RuLi5O4 (C2/m) by TM => electron effective mass m* 1.82 mₑ
FeMgC2O6 (R-3) by HSE => maximum local spin moment 3.708 Bohr magnetons
V2TaGe2 (P4/mbm), -1% [100] uniaxial strain by LDA => calculated band gap 0.00 eV
Cd6SrAs2 (P4/mmm), external pressure of 3 GPa by r²SCAN => unit-cell parameter a 4.285 Å, cell length c 10.87 Å, density ρ 7.586 g/cm³, mean nearest-neighbour distance 2.917 Å, mean distance between the Cd site and its first-shell neighbors 3.022 Å
Ag5Cu3 (Amm2), +0.8% uniaxial strain along [010] by PET-OMAD-S (machine-learned potential) => volume per atom 14.7 A^3/atom
orthorhombic AgCNS, -1% [001] uniaxial strain by GW (G0W0 from r2SCAN) => calculated band gap 3.91 eV [lab value: AgCNS (C2/c): band gap = 3.4 eV (powder, nanostructure, diffuse reflectance)]
PtLaIn2 (Cmcm), same cell size and shape as Mg2LaPt by GGA-PBEsol => near-Fermi-level density of states (DOS, window half-width ≈ 0.2 eV) 0.666 states/eV per atom
WMnBaO6 (P312) by MACE-MPA-0 (machine-learned potential) => bulk modulus B 89 GPa
Rh4MnNb5 (P4/mmm) by PET-OMat-S (machine-learned potential) (remark: without LO-TO splitting) => highest phonon wavenumber at q = 0 (without LO–TO splitting) 221 cm^-1
hafnium titanate (Pm) by GW (G0W0 from PBE) => calculated band gap 3.72 eV [lab value: HfTiO4 (orthorhombic, Pbcn): optical gap = 3.42 eV (nanostructure, nanocrystalline sputtered film, allowed indirect transition, optical transmission)]
MgZnO2 (R-3m) by r²SCAN => volume per atom 9.5 A^3/atom
RhZnCl6 (R-3) by TM => near-Fermi-level density of states (DOS, window half-width ≈ 0.2 eV) 0.705 states/eV per atom
MnLi2SiSe4 (I-42m), under biaxial strain of +0.75% in the (001) plane by r²SCAN (remark: doubtful) => hole conductivity effective mass (directional harmonic mean) 1.493 mₑ
NiZrSi (P-62m) by r²SCAN => near-Fermi-level density of states (DOS, window half-width ≈ 0.2 eV) 0.492 states/eV per atom
AgIn3N2Se2 (P-4m2) by GGA-PBEsol => near-Fermi-level density of states (DOS, window half-width ≈ 0.2 eV) 0.176 states/eV per atom
Au2La3Si4 (C2/m) by r²SCAN => ΔHf -0.92 eV per atom
RhCsS2 (R3m) by optB88-vdW => volume per atom 22.9 A^3/atom
Zn3HgS2Se2 (R3m) by LMBJ => electron effective mass m* 0.20 mₑ
URh2Ge2 (I4/mmm), +2.4% uniaxial strain along [100] by LDA => near-Fermi-level density of states (DOS, window half-width ≈ 0.4 eV) 1.670 states/eV per atom, maximum local spin moment 1.796 Bohr magnetons, strain energy Es 4.263 meV per atom, uniaxial stress (+ tensile, − compressive) 3.203 GPa
Cu2NaKS2 (Cm), ordered Cm structure with 64% unlike-atom pairs by HSE => calculated band gap 1.41 eV
Ti3ZrS3Se5 (Cm), at 8 GPa by GFN1-xTB (tight binding) (remark: doubtful: it relaxed to a cell whose proportions differ from the given one's by over 8%) => near-Fermi-level density of states (DOS, window half-width ≈ 0.4 eV) 1.317 states/eV per atom
Zn2PbSrO2S2 (P3m1), +1.2% [11-20] uniaxial strain by DD-r2SCANH => strong-absorption onset (α = 10 μm⁻¹) 4.422 eV, reflectance R at λ = 589 nm 15.93 %, index of refraction n for 589 nm light 2.329, imaginary refractive index (589 nm) 0.000, index of refraction n for 193 nm light 2.676, imaginary refractive index (193 nm) 1.080
BiCo2AsS2 (P2_1), same cell size and shape as Ir2BiAsS2 by PBEsol+U => electron effective mass m* 1.74 mₑ
dicobalt boride (I4/mcm), -1% [110] uniaxial strain by HSE (remark: doubtful: the cell isn't fully relaxed) => near-Fermi-level density of states (DOS, window half-width ≈ 0.2 eV) 0.185 states/eV per atom, spin polarization near the Fermi level -22.11 %, maximum local spin moment 1.677 Bohr magnetons, strain energy Es 0.949 meV per atom, uniaxial stress (+ tensile, − compressive) -4.117 GPa [lab value: unstrained Co2B (tetragonal CuAl2-type, I4/mcm): ordered moment = 0.8 μB (for Co)]